r²SCAN predicts that substitutional Zr on the Ru site in ruthenium(IV) oxide (space group P42/mnm, no. 136) (25% Zr) has a lattice constant a of 4.622 Å, a unit-cell edge length c of 3.100 Å, a mean distance between the dopant and its 6 nearest neighbours of 2.084 Å and a relative change in volume per atom of 6.212 %.
r²SCAN predicts that substitutional Sb on the Zn site in ZnBeS2 (space group Pna21, no. 33) (1 in 8) has a lattice constant a of 6.283 Å, a unit cell dimension b of 7.365 Å, a unit-cell edge length c of 6.018 Å, a mean distance between the dopant and its 4 nearest neighbours of 2.721 Å and a relative change in volume per atom of 3.469 %.
HSE06 predicts that V2SrBa2O8 (space group R-3m, no. 166) has a lattice constant a of 5.766 Å, a unit-cell edge length c of 20.95 Å, a volumetric mass density of 4.890 g cm⁻³, an average distance from each atom to its closest neighbor of 1.898 Å and an average nearest-neighbor distance around Ba (CN = 10) of 2.873 Å.
r²SCAN predicts that Zn2CuPdBa4 (space group P-6m2, no. 187) has a lattice constant a of 4.521 Å and a unit-cell edge length c of 17.19 Å.
r²SCAN predicts that substitutional Si on the Ge site (next to 5 Ge, 1 Ta and 4 Ti) in TaTi2Ge6 (space group C222, no. 21) (1 in 24) has a lattice constant a of 4.921 Å, a unit cell dimension b of 8.508 Å, a unit-cell edge length c of 6.771 Å, a mean distance between the dopant and its 10 nearest neighbours of 2.744 Å and a relative change in volume per atom of -0.434 %.
r²SCAN predicts that Al2Ta (space group Pnma, no. 62) has a lattice constant a of 5.672 Å, a unit cell dimension b of 3.827 Å and a unit-cell edge length c of 8.848 Å.
r²SCAN predicts that substitutional Lu on the Sc site in discandium carbide (space group P-3m1, no. 164) (1 in 18) has a lattice constant a of 3.331 Å, a unit-cell edge length c of 5.679 Å, a mean distance between the dopant and its 3 nearest neighbours of 2.367 Å and a relative change in volume per atom of 0.840 %.
r²SCAN gives substitutional Na on the In site in wurtzite indium phosphide (space group P63mc, no. 186) (1 in 18) a lattice constant a of 4.177 Å, a unit-cell edge length c of 6.873 Å, a mean distance between the dopant and its 4 nearest neighbours of 2.706 Å and a relative change in volume per atom of 0.817 %.
HSE06 predicts that ordered Cd0.2Zn0.8Te (space group Cm, no. 8) has a lattice constant a of 14.60 Å, a unit cell dimension b of 4.397 Å, a unit-cell edge length c of 10.79 Å, a volumetric mass density of 5.567 g cm⁻³, an average distance from each atom to its closest neighbor of 2.677 Å and a lattice angle β of the conventional cell of 119.4 °.
r²SCAN predicts that substitutional Ni on the Rh site in SnRhMg2 (space group P63/mmc, no. 194) (1 in 8) has a lattice constant a of 4.515 Å, a unit-cell edge length c of 8.638 Å, a mean distance between the dopant and its 11 nearest neighbours of 2.857 Å and a relative change in volume per atom of -0.693 %.
r²SCAN gives substitutional Cl on the Se site in SnHgCu2S2Se2 (space group Fmm2, no. 42) (25% Cl) a lattice constant a of 8.011 Å, a unit cell dimension b of 8.009 Å, a unit-cell edge length c of 11.56 Å, a mean distance between the dopant and its 4 nearest neighbours of 2.693 Å and a relative change in volume per atom of 0.784 %.
HSE06 gives substitutional Ta on the Ca site in K2NiF4-type dicalcium silicate (1 in 10) a lattice constant a of 3.549 Å, a unit-cell edge length c of 11.73 Å, a mean distance between the dopant and its 9 nearest neighbours of 2.514 Å and a relative change in volume per atom of -0.094 %.
r²SCAN gives RuWV4 (space group P4/mmm, no. 123) a lattice constant a of 3.000 Å, a unit-cell edge length c of 9.073 Å, a volumetric mass density of 9.939 g cm⁻³, an average distance from each atom to its closest neighbor of 2.597 Å and a minimum interatomic distance of 2.590 Å.
r²SCAN predicts that Rh11PtNb4 (space group I4/mmm, no. 139) has a lattice constant a of 7.762 Å and a unit-cell edge length c of 7.721 Å.
PBEsol predicts that RhCo (space group P4mm) has a lattice constant a of 2.614 Å, a unit-cell edge length c of 10.60 Å, a volumetric mass density of 11.13 g cm⁻³, an average distance from each atom to its closest neighbor of 2.511 Å and a minimum interatomic distance of 2.420 Å.
r²SCAN predicts that NbLi2F6 (space group C2/m, no. 12) has a lattice constant a of 4.901 Å, a unit cell dimension b of 8.466 Å, a unit-cell edge length c of 4.595 Å, a volumetric mass density of 3.845 g cm⁻³, an average distance from each atom to its closest neighbor of 1.989 Å and an average nearest-neighbor distance around Nb (CN = 6) of 1.991 Å.
r²SCAN gives Sb substituting for Si in Hf5Si3 (space group P63/mcm) (1 in 12) a lattice constant a of 7.901 Å, a unit-cell edge length c of 5.503 Å, a mean distance between the dopant and its 11 nearest neighbours of 2.964 Å and a relative change in volume per atom of 1.547 %.
In experiments on V2FeBaNa2O8 (P-3m1), a = 5.573, c = 7.103 Å (293 K, diffraction). r²SCAN gives V2FeBaNa2O8 (space group P-3m1, no. 164) a lattice constant a of 5.570 Å, a unit-cell edge length c of 7.002 Å, a volumetric mass density of 4.140 g cm⁻³, an average distance from each atom to its closest neighbor of 1.898 Å and an average nearest-neighbor distance for sodium atoms of 2.298 Å.
r²SCAN predicts that substitutional Cd on the Ag site (site 1 of 2) in In6Ag6Ca (space group C2/m, no. 12) (1 in 12) has a lattice constant a of 11.41 Å, a unit cell dimension b of 9.724 Å, a unit-cell edge length c of 5.772 Å, a mean distance between the dopant and its 10 nearest neighbours of 2.996 Å and a relative change in volume per atom of 0.989 %.
r2SCAN+D3(BJ) gives VMoS3Se (space group Pmm2, no. 25) a lattice constant a of 3.201 Å, a unit cell dimension b of 12.19 Å and a unit-cell edge length c of 5.555 Å.
r²SCAN predicts that GaNi2Y (space group P63/mmc, no. 194) has a lattice constant a of 4.110 Å, a unit-cell edge length c of 8.914 Å, a volumetric mass density of 7.031 g cm⁻³, an average distance from each atom to its closest neighbor of 2.508 Å and a minimum interatomic distance of 2.428 Å.
r²SCAN predicts that Sr substituting for Ca (6-fold site) in Ca5Ir3O12 (space group P-62m) (1 in 10) has a lattice constant a of 9.437 Å, a unit-cell edge length c of 3.223 Å, a mean distance between the dopant and its 6 nearest neighbours of 2.490 Å and a relative change in volume per atom of 1.190 %.
r²SCAN gives Pd3Cu7 (space group P-1) a lattice constant a of 3.736 Å, a unit cell dimension b of 5.193 Å and a unit-cell edge length c of 6.906 Å.
r²SCAN predicts that Hf4Zr11MoC8N8 (space group Fmm2) has a lattice constant a of 9.183 Å, a unit cell dimension b of 13.08 Å and a unit-cell edge length c of 13.10 Å.